DFT results

When In₂GaAlSb₂As₂ (P1, no. 1) is calculated with PET-OMat-S+D3(BJ) (machine-learned potential), the bulk modulus B0 is 53 GPa.

We ran r2SCAN on Fr₂Cd₂BrCl₅ (Amm2, no. 38) and found that its V/N is 32.4 Å³ per atom.

We ran BLYP on ZnCdS₂ (Pmc2₁, no. 26) (remark: doubtful: it includes the strain energy of another functional's geometry) and found that its excess enthalpy over a mechanical mixture of P63mc CdS and P63mc ZnS is 12.76 meV per atom.

We ran HSE06+BSE on BaSrZnO2Br2 (Cm) and found that its refractive index at 589 nm including excitonic effects is 2.067.

We ran revTPSS on AuSnSb (F-43m) and found that its V/N is 25.5 Å³ per atom.

When Au₂MnZrSe₄ (Fmm2, no. 42) is calculated with PBEsol, the V/N is 25.3 Å³ per atom.

When MgZnAl (I4mm, no. 107) is calculated with r2SCAN, the unit-cell edge length a is 2.906 angstrom, the lattice parameter c is 12.14 angstrom, the mass per unit volume is 3.780 g/cm3 and the average nearest-neighbor distance is 2.795 angstrom.

When Rb₄HFBr₂ (P2/m, no. 10) is calculated with PBEsol (remark: doubtful), the harmonic average of the effective mass of holes over crystal directions is 2.527 m₀.

We ran PET-MAD-S 1.6 (machine-learned potential) on Sr₄N₂HCl (R3̄m, no. 166) (remark: without LO-TO splitting) and found that its highest optical phonon frequency at Γ is 754 cm⁻¹.

When Ba₃PCl₃ (Pm3̄m, no. 221) is calculated with PBEsol, the formation energy is -2.07 eV/atom.

We ran HSEsol on Nb₄Co₄Ga₂BiSb (I4̄, no. 82) and found that its calculated minimum direct band gap is 1.306 eV.

We ran DD-RSH-CAM on Rb₂PtTe₂ (Immm, no. 71) and found that its calculated bandgap is 1.98 eV.

When unstrained SnS (alpha-SnS, orthorhombic Pnma) is measured, the smallest direct gap is 1.3 eV (single crystal, 300 K, spectroscopic ellipsometry). When alpha-SnS (Pnma, no. 62) (+2% biaxial strain in the (100) plane) is calculated with r2SCAN, the calculated minimum direct band gap is 1.591 eV.

When InGa2NAs2 (Imm2) (+2.25% shear strain between [100] and [001]) is calculated with PBEsol, the density of states within about 0.2 eV of the Fermi energy is 0.091 states/eV per atom, the elastic strain energy is 1.541 meV per atom and the shear stress is 1.109 GPa.

When LiSrP (P6₃/mmc, no. 194) (on the lattice of LiSrAs) is calculated with DD-RSH-CAM, the energy at which optical absorption first reaches 10 per micrometre is 2.874 eV, the spectral reflectance at 589 nm is 25.84 %, the real refractive index (589 nm) is 3.067, the k (589 nm) is 0.010, the real refractive index (193 nm) is 1.752 and the k (193 nm) is 1.879.

We ran LDA on TlMgInI₂Br₄ (C2, no. 5) and found that its formation energy is -1.22 eV/atom.

Experimentally, unstrained SrGa2O4 (phase not stated) has a static permittivity of 9.2 (ceramic, at microwave frequency, sintered at 1275 C). When SrGa₂O₄ (P2₁, no. 4) (on the lattice of SrAl2O4) is calculated with r2SCAN, the static dielectric constant κ is 8.5.

We ran SG4 on CsInS₂ (I4̄m2, no. 119) and found that its bulk modulus B0 is 33 GPa.

When HfNb2Mo3N6 (P312) is calculated with MACE-MPA-0 (machine-learned potential), the bulk modulus B0 is 344 GPa.

When MgAs₂P₂ (P2₁/c, no. 14) is calculated with TPSS, the formation energy is -0.28 eV/atom.

We ran PBEsol on HfTaNbSi₆ (P2, no. 3) and found that its lowest optical-branch frequency at the BZ center (negative for an imaginary mode) is 98.70 cm⁻¹, its λe-ph is 0.237 and its average distance an electron travels between collisions at 300 K is 16.80 nm.

When Sc₃InN₄ (Pmmm, no. 47) (-1.2% biaxial strain in the (010) plane) is calculated with r2SCAN, the elastic strain energy is 4.701 meV per atom and the mean biaxial stress (tension positive) is -5.233 GPa.

When Cu₂CdGeS₂Te₂ (Fmm2, no. 42) is calculated with PBEsol, the formation energy is -0.24 eV/atom.

When Ti₂GeSi₃ (P4/mmm, no. 123) is calculated with PET-OMAD-S (machine-learned potential), the V/N is 14.4 Å³ per atom.

When Sn₇Sb (I4̄2m, no. 121) (on the lattice of Sn7Ge) is calculated with r2SCAN (remark: without LO-TO splitting), the highest optical phonon frequency at Γ is 148 cm⁻¹.

We ran PBEsol on GaAl₂N₃ (P3m1, no. 156) and found that its lowest optical-branch frequency at the BZ center (negative for an imaginary mode) is 144.6 cm⁻¹, its lattice thermal conductivity (κxx + κyy + κzz)/3 at 300 K is 131.6 W/mK, its lattice contribution to the thermal conductivity normal to the c axis at 300 K is 158.1 W/mK, its κL,c(300 K) is 78.73 W/mK and its Tr(κL)/3 at 300 K with zero isotopic mass variance is 138.8 W/mK.

We ran HSE06 on Sc₂HfCu (P4/mmm, no. 123) and found that its lowest optical-branch frequency at the BZ center (negative for an imaginary mode) is 60.01 cm⁻¹.

When TaPd (P4/nmm, no. 129) (-3% biaxial strain in the (001) plane) is calculated with PBEsol+SOC, the calculated bandgap is 0.00 eV.

We ran PET-MAD-S 1.6 (machine-learned potential) on M'-type YTaO₄ and found that its lattice thermal conductivity (κxx + κyy + κzz)/3 at 300 K is 6.763 W/mK and its Tr(κL)/3 at 300 K with zero isotopic mass variance is 6.766 W/mK.

We ran LDA on Nb₆PtSn (Pm3̄, no. 200) and found that its V/N is 17.2 Å³ per atom.

We ran PBEsol on HSE06 bands + SOC on HfPbO₄ (I4̄m2, no. 119) and found that its orientation-averaged electron mobility at 300 K is 119.6 cm2/V·s, its ab-plane electron mobility μe at T = 300 K is 127.2 cm2/V·s and its μn (∥ c, T = 300 K) is 104.4 cm2/V·s.

When Na₂LaBiSe₄ (P2/m, no. 10) is calculated with PBEsol, the harmonic average of the effective mass of holes over crystal directions is 0.465 m₀, the Voigt–Reuss–Hill shear modulus is 21.06 GPa, the polycrystalline Young's modulus (Hill) is 52.99 GPa, the ω_max(Γ) of the simulation cell is 177.1 cm⁻¹, the Poisson's ratio (Hill) is 0.258 and the longitudinal wave speed cL in a polycrystal is 3.443 km/s.